## FeSi₂Ti₂ (No. 127), biaxial ε∥ = +1%, (100) plane
DFT-PBEsol results
atomic volume: 13.7 A^3/atom

## F₆Li₂Pb (No. 146)
TASK results
electron effective mass m*: 1.79 m_e

## LaCr2Si2 (I4/mmm), +0.8% uniaxial strain along [110]
DFT-PBEsol results
atomic volume: 17.3 A^3/atom

## C₃Ge₃Si₄ (No. 160), uniaxially strained by +4.5% along [112̄0]
PET-OMAD-S (machine-learned potential) results
E_strain: 13.54 meV atom⁻¹
σ (uniaxial, tension positive): 6.467 GPa

## Fe2Ni3Ge (P-3m1)
DFT (LDA) results
remark: doubtful: the cells may differ in a second way, such as a distortion that only some of them made, so their differences needn't come from the stated change
near-Fermi-level density of states (DOS, window half-width ≈ 0.4 eV): 0.944 states/eV per atom
degree of spin polarisation around EF: -23.57 %
highest spin moment of any atom: 2.476 Bohr magnetons

## Ga₆InP₄Sb₃ (No. 8), uniaxially strained by +1.5% along [010]
r²SCANh results
theoretical Eg (direct): 0.878 eV
median optical transition energy: 4.326 eV

## MoP (No. 194)
PET-OMat-S (machine-learned potential) results
atomic volume: 14.5 A^3/atom
measured: MoP (P-6m2): volume 14.35 Å³/atom (diffraction)

## SbTeSe3 (P21/m), at 6 GPa
MS2 results
theoretical E_gap: 0.00 eV

## Al4SnGeTe2 (I-4)
LMBJ results
remark: doubtful
hole eff. mass (directional harmonic avg.): 0.264 m_e

## AgPdY₂ (No. 225)
hybrid DFT (HSE06) results
atomic volume: 22.7 A^3/atom

## RbMnVF6 (P312), on the lattice of KMnVF6
DFT-PBEsol results
highest spin moment of any atom: 4.412 Bohr magnetons

## Ca2AuO2I (R-3m)
DFT-PBEsol results
lowest Γ-point phonon frequency excluding acoustic modes (imaginary reported as negative): 57.19 cm⁻¹
direction-averaged optical dielectric constant: 4.779
static refractive index n(0) averaged over directions: 2.186
extraordinary minus ordinary refractive index: -0.023

## AlCo₂Ga₂ (No. 164)
hybrid DFT (HSE06) results
theoretical E_gap: 0.00 eV

## InB4P3N2 (R3m)
GFN1-xTB (tight binding) results
near-Fermi-level density of states (DOS, window half-width ≈ 0.2 eV): 0.103 states/eV per atom

## Fe (No. 225), parallel spins
DFT (r2SCAN) results
near-Fermi-level density of states (DOS, window half-width ≈ 0.4 eV): 0.865 states/eV per atom
degree of spin polarisation around EF: -69.26 %
highest spin moment of any atom: 2.909 Bohr magnetons
measured: Fe (γ (fcc)): ordered moment 0.7 μB (for Fe, precipitates in fcc copper, 1.5-4.6 K, neutron diffraction)

## Mg₂O₃Se₂Zn₃ (No. 1)
optB86b-vdW results
theoretical Eg (direct): 1.095 eV

## Mg6MnAs2 (P3)
hybrid DFT (HSE06) results
theoretical E_gap: 0.00 eV

## Ge₄IrPd₂ (No. 2), uniaxially strained by -2% along [001]
DFT (r2SCAN) results
atomic volume: 16.7 A^3/atom

## MgCdSe2 (R-3m)
GLLB-SC results
theoretical Eg (direct): 1.865 eV

## Cd₂In₃TiZn (No. 12)
SOGGA results
near-Fermi-level density of states (DOS, window half-width ≈ 0.2 eV): 0.376 states/eV per atom

## Co₂Fe₈Mn (No. 12)
MEAM (force field) results
bulk modulus B: 181 GPa

## NaScAs2O7 (C2)
HSE06+BSE results
electron–hole binding energy of the lowest direct excitonic state: 1.054 eV
lowest optically allowed excitonic transition energy: 4.798 eV
n at 589 nm including e–h interaction: 1.881

## PdAu2F5 (C2/m), +1% uniaxial strain along [100]
r²SCAN+D3(BJ) results
atomic volume: 15.3 A^3/atom

## SiSnTe₃ (No. 162)
r²SCAN+rVV10 results
near-Fermi-level density of states (DOS, window half-width ≈ 0.2 eV): 0.380 states/eV per atom

## Pt₄S₇Se₃Sn (No. 156), at 6 GPa
DFT (LDA) results
near-Fermi-level density of states (DOS, window half-width ≈ 0.4 eV): 0.172 states/eV per atom

## beta-AgGaO₂
DFT (r2SCAN) results
theoretical E_gap: 0.64 eV
measured: band gap 2.18 eV (β, cristobalite structure)

## VCu3 (Pm-3m), on the lattice of VIr3
DFT-PBEsol results
near-Fermi-level density of states (DOS, window half-width ≈ 0.2 eV): 0.654 states/eV per atom
average band velocity magnitude at EF: 3.686 10⁵ m/s
degree of spin polarisation around EF: -4.70 %
highest spin moment of any atom: 2.096 Bohr magnetons

## Cu₂La₃Sn₄ (No. 12)
vdW-DF3-opt1 results
near-Fermi-level density of states (DOS, window half-width ≈ 0.2 eV): 0.448 states/eV per atom

## Co2PtNi (P4/mmm)
DFT (LDA) results
near-Fermi-level density of states (DOS, window half-width ≈ 0.2 eV): 1.124 states/eV per atom
average band velocity magnitude at EF: 3.163 10⁵ m/s
degree of spin polarisation around EF: -59.07 %
highest spin moment of any atom: 1.718 Bohr magnetons

## Ag₄Mo (No. 139)
hybrid DFT (HSE06) results
atomic volume: 16.8 A^3/atom

## Mn₂PtSc₃ (No. 123)
DFT (r2SCAN) results
atomic volume: 18.7 A^3/atom

## Cr₃S₄ (No. 148), at 2 GPa
mBEEF results
near-Fermi-level density of states (DOS, window half-width ≈ 0.4 eV): 0.600 states/eV per atom